First-principles data

revPBE gives a (0001) film of GaP (about 13 Å thick, with Al for the outermost Ga) a calculated energy band gap of 0.00 eV. HSE06@PBE gives a thin film exposing the (0001) face of silicon nitride (Si<sub>3</sub>N<sub>4</sub>) (thickness ~7 Å, As replacing the outermost N atoms) a calculated energy band gap of 1.95 eV. HSEsol gives an atomically thin sheet of Pb2SeSO6 a calculated energy band gap of 4.83 eV. GGA-PBE predicts that a (11-20)-oriented surface of Cd<sub>2</sub>STe in P3m1 (4.3 Å thick) has a calculated energy band gap of 2.44 eV. PBE+D3(BJ) gives a 2D sheet of GaTeCl in Pnnm (2-layer) a calculated energy band gap of 2.21 eV. GGA-PBEsol predicts that a thin film exposing the (0001) face of ruthenium (Ru) (thickness t ≈ 13 Å) has a calculated energy band gap of 0.00 eV. GGA-PBEsol gives CsZrBr3 in P63/mmc a calculated energy band gap of 0.00 eV. GW (G0W0 from PBE) gives Cs<sub>2</sub>FI in P4/mbm a calculated energy band gap of 5.33 eV. GGA-PBE predicts that a thin film exposing the (110) face of YScInN<sub>3</sub> (thickness ~10 Å, La replacing the outermost Y atoms) has a calculated energy band gap of 0.48 eV. RPBE gives a (010)-oriented surface of Fe<sub>3</sub>Co<sub>2</sub>Ni in Cmmm (11.7 Å thick) a calculated energy band gap of 0.00 eV. PBE+D3(BJ) gives a 2D sheet of Mg<sub>2</sub>ZnCl<sub>6</sub> in C2/m (2-layer) a calculated energy band gap of 4.88 eV. vdW-DF-cx gives a (100)-oriented surface of polar orthorhombic zirconia (10.5 Å thick) a calculated energy band gap of 3.52 eV. Measurements on bulk ZrO2 (phase not stated) find a band gap of 5.8 eV. r²SCAN gives a (010)-oriented surface of Pb<sub>2</sub>SnS<sub>2</sub>Se in Cm (6.4 Å thick) a calculated energy band gap of 0.74 eV. GGA-PBEsol predicts that a (001)-oriented surface of Ga<sub>2</sub>Al<sub>2</sub>GeO<sub>8</sub> in C2/m (22.9 Å thick) has a calculated energy band gap of 1.50 eV. HSE gives rock-salt barium telluride a calculated energy band gap of 2.21 eV. WC predicts that Ga<sub>4</sub>Al<sub>3</sub>BN<sub>4</sub>As<sub>4</sub> in P3m1 has a calculated energy band gap of 0.00 eV. HSEsol gives In<sub>3</sub>NAs<sub>2</sub> in I-4m2 a calculated energy band gap of 0.00 eV. LDA predicts that a (10-10)-oriented surface of hexagonal close-packed lanthanum (12.7 Å thick) has a calculated energy band gap of 0.00 eV. In the lab, bulk La (fcc, Fm-3m) shows a band gap of 0 eV (a metal, no gap). HSEsol gives tin dioxide (SnO<sub>2</sub>) in P3<sub>2</sub>21 a calculated energy band gap of 3.33 eV. In the lab, SnO2 (P42/mnm) shows a band gap of 3.6 eV (n-type). LDA gives KNbS<sub>3</sub> in R3m a calculated energy band gap of 0.19 eV. rev-vdW-DF2 gives BaNiO3-type barium titanium sulfide a calculated energy band gap of 0.00 eV. Measurements on BaTiS3 (P63/mmc) find a band gap of 0.35 eV (lowest absorption edge in polarised infrared transmission). GGA-PBEsol gives a (110)-oriented surface of In<sub>3</sub>PAs<sub>2</sub> in C222<sub>1</sub> (5.7 Å thick) a calculated energy band gap of 1.20 eV. In the lab, bulk In3PAs2 (alloy, F-43m) shows a band gap of 0.7 eV (0 K, transmission edge and photoluminescence). GGA-PBE gives a (100)-oriented surface of HZO (HfZrO<sub>4</sub>) in Cmmm (13.7 Å thick) a calculated energy band gap of 3.71 eV. PBE+D3(BJ) predicts that a 2D sheet of ZrV<sub>2</sub>O<sub>6</sub>H<sub>2</sub> in P-3m1 (1 monolayer) has a calculated energy band gap of 2.76 eV.